First-principles data

| Crystal | Symmetry | Theory | Result | experimental value |
|---|---|---|---|---|
| monoclinic HfNbSe4 | C2/m, No. 12 | r²SCAN+rVV10 | plasma frequency 3.27 eV; rms Fermi velocity 4.95 ×10⁵ m/s; resistivity times mean free path 23.5 ×10⁻¹⁶ Ω m²; lowest plasma frequency 1.16 eV; highest plasma frequency 4.17 eV; resistivity times mean free path along best axis 15.0 ×10⁻¹⁶ Ω m² | - |
| TaIr2 | Cmmm | r2SCAN | states at the Fermi level 0.42 per eV per atom | - |
| monoclinic MoO(PO4) | Cc, No. 9 | r²SCAN+U shifted to the HSE06 gap | refractive index at 589 nm (along b) 1.97; refractive index at 589 nm (at 28° from c) 2.03; refractive index at 589 nm (at 56° from a) 2.18 | - |
| orthorhombic Mn3Ta2Se8 | Pbam, No. 55 | r2SCAN | bulk modulus 25 GPa | - |
| triclinic EuMoO4Cl | P-1, No. 2 | r2SCAN | effective density of valence states at 300 K 3.3e+20 per cm³; distance to the next valence band of its spin 0.09 eV; distance to the valence top of the other spin 0.14 eV | - |
| orthorhombic Cu3Zn | Imm2, No. 44 | r2SCAN | reflectance (450 nm) 65 %; reflectance (550 nm) 78 %; reflectance (633 nm) 84 %; reflectance (650 nm) 85 % | - |
| trigonal CsNaPaBr6 | P-31c, No. 163 | r²SCAN+rVV10 | electron density of states mass 15 m_e; effective density of conduction states at 300 K 1.4e+21 per cm³; distance to the next conduction band of its spin 0.00 eV; distance to the conduction bottom of the other spin 0.42 eV; hole density of states mass 21 m_e; effective density of valence states at 300 K 2.5e+21 per cm³ | - |
| rhombohedral Ba2RhPt | R3m, No. 160 | r²SCAN+rVV10 | nearest neighbours (Rh–Pt) 2.57 Å; nearest neighbours (Ba–Pt) 3.27 Å; nearest neighbours (Ba–Rh) 3.27 Å | - |
| tetragonal Y2Pt9Ge | P4/mmm, No. 123 | r2SCAN | colour CIELAB (L*) 79; colour CIELAB (a*) 0.00; colour CIELAB (b*) -4; colour CIELAB (C*) 4 | - |
| C13H13ClN4O | P-1 | r²SCAN+rVV10 | elastic constant (C45) -0.4 GPa; elastic constant (C46) -0.3 GPa; elastic constant (C56) -2.7 GPa | - |
| triclinic C10H10Cl2N2O | P-1, No. 2 | r²SCAN+rVV10 | distance to the next valence band 0.18 eV | - |
| orthorhombic La2Ni5Si3 | Ibam, No. 72 | r2SCAN | volume 16.0 Å³/atom | - |
| tetragonal MnGeO4 | I41md, No. 109 | r²SCAN+U | mean Bader basin volume (Mn) 6.6 Å³; mean Bader basin volume (Ge) 6.0 Å³; mean Bader basin volume (O) 10.8 Å³ | - |
| KTbGeS4 | P21 | r²SCAN+rVV10 | elastic constant (C11) 81.0 GPa; elastic constant (C12) 15.6 GPa; elastic constant (C13) 13.6 GPa; elastic constant (C22) 74.3 GPa; elastic constant (C23) 10.5 GPa; elastic constant (C33) 43.3 GPa | - |
| rhombohedral Ba2GaNbO6 | R-3m, No. 166 | r2SCAN | field gradient Vzz (Ga) 1.26 ×10²¹ V/m²; field gradient's asymmetry (Ga) 0.00; quadrupole coupling size (Ga) 5.20 MHz; highest NQR line (Ga) 2.60 MHz | - |
| C40 tantalum disilicide | P6422, No. 181 | r2SCAN | shear modulus 156 GPa; Young's modulus 371 GPa; Poisson ratio 0.19; density 9.11 g/cm³; hydrostatic bulk modulus 195 GPa; universal anisotropy index 0.05 | shear modulus 151 GPa (295 K, resonant ultrasound spectroscopy), Young's modulus 337 GPa (293 K), Poisson's ratio 0.19 (295 K, resonant ultrasound spectroscopy), density 9.08 g/cm³, bulk modulus 192.5 GPa (295 K, resonant ultrasound spectroscopy) |
| rhombohedral AgZnIn2 | R-3m, No. 166 | r2SCAN | formation energy 0.05 eV/atom | - |
| monoclinic Y4SnTe4 | C2/m, No. 12 | r²SCAN+rVV10 | volume 32.5 Å³/atom | - |
| orthorhombic Ti4PN2 | Cmcm, No. 63 | r2SCAN | states at the Fermi level 0.60 per eV per atom | - |
| tetragonal Ba2InGa7 | P-4m2, No. 115 | r2SCAN | elastic constant (C11) 83.5 GPa; elastic constant (C12) 34.2 GPa; elastic constant (C13) 34.8 GPa; elastic constant (C33) 93.3 GPa; elastic constant (C44) 38.8 GPa; elastic constant (C66) 38.7 GPa | - |
| orthorhombic CuAs4S3Cl | Pbcm, No. 57 | r²SCAN+rVV10 | volume 23.9 Å³/atom | - |
| rhombohedral CsAuAl2Br8 | R-3, No. 148 | r²SCAN+rVV10 | distance to the next valence band 0.01 eV | - |
| monoclinic BiZnFeO5 | P21/c, No. 14 | HSE06 | theoretical band gap 1.60 eV | - |
| monoclinic Zr4Ni2S | C2/m, No. 12 | r2SCAN | reflectance (450 nm) 46 %; reflectance (550 nm) 51 %; reflectance (633 nm) 55 %; reflectance (650 nm) 56 % | - |